Relaxed structures from a DFT study of interstitial Pt in RuSi (P213)

They can include metastable forms and reference structures, such as a clean host or a free molecule. Learned potentials proposed many of the starting structures, and made any amorphous part.

A periodic cell (PtRu36Si36, charge +1, net moment 3 μB), relaxed in DD-RSH-CAM with forces of up to 0.17 eV/Å left:
73
Lattice="0 -4.7051 -9.4102 -9.4102 0 4.7051 -4.7051 9.4102 0" pbc="T T T"
Ru -5.263 2.884 -7.646
Si -2.836 -2.812 -7.453
Si -5.041 -4.398 -6.746
Si -5.137 0.389 -6.687
Si -5.182 5.063 -6.652
Ru -7.53 -0.534 -6.593
Ru -2.925 -0.572 -6.468
Ru -7.59 4.125 -6.526
Ru -6.282 -3.092 -5.441
Si -9.557 -1.597 -5.391
Ru -11.214 1.812 -5.27
Ru -6.431 1.885 -5.298
Ru -1.812 -2.942 -5.236
Si -4.233 -1.998 -5.104
Si -9.01 2.824 -5.12
Si -4.261 2.768 -5.08
Si -1.922 -0.433 -4.282
Si -11.348 4.249 -4.342
Si -6.617 4.258 -4.294
Ru -8.88 -4.261 -4.202
Si -11.387 -0.34 -4.202
Si -6.373 -0.081 -4.239
Ru -8.924 0.675 -4.169
Pt -7.803 -1.73 -4.093
Ru -4.109 0.55 -4.142
Ru -8.797 5.198 -4.139
Ru -4.149 5.251 -4.122
Ru -5.234 -1.868 -2.904
Ru -10.008 2.923 -2.904
Ru -5.246 2.892 -2.883
Ru -5.265 7.599 -2.914
Ru -10.097 -1.893 -2.845
Si -12.194 1.925 -2.76
Si -2.785 1.939 -2.794
Si -7.467 6.594 -2.766
Si -7.466 1.935 -2.744
Si -7.66 -3.052 -2.356
Si -9.834 0.4 -1.93
Si -5.106 0.362 -1.91
Si -9.786 5.103 -1.935
Si -5.095 5.092 -1.928
Ru -2.917 -0.629 -1.817
Ru -12.345 4.095 -1.763
Ru -7.6 4.108 -1.779
Ru -2.877 4.146 -1.768
Ru -7.592 -0.543 -1.705
Ru -1.878 1.698 -0.636
Ru -11.199 1.762 -0.567
Ru -6.487 1.767 -0.552
Ru -6.474 6.463 -0.579
Si -4.279 2.727 -0.454
Ru -11.158 6.423 -0.473
Si -9.04 -1.932 -0.385
Si -8.995 2.751 -0.444
Si -8.973 7.424 -0.439
Si -4.287 7.478 -0.44
Si -11.369 4.253 0.434
Si -6.61 4.265 0.413
Si -6.63 8.927 0.366
Si -6.638 -0.429 0.453
Ru -4.13 0.499 0.511
Ru -8.808 5.251 0.545
Ru -8.844 0.579 0.571
Ru -4.138 5.27 0.553
Ru -9.979 2.914 1.743
Ru -5.196 2.876 1.724
Ru -9.941 7.565 1.776
Si -7.421 1.936 1.901
Si -12.17 6.618 1.938
Si -7.431 6.616 1.909
Si -9.79 5.21 2.714
Si -9.795 0.377 2.777
Ru -12.306 8.805 2.852
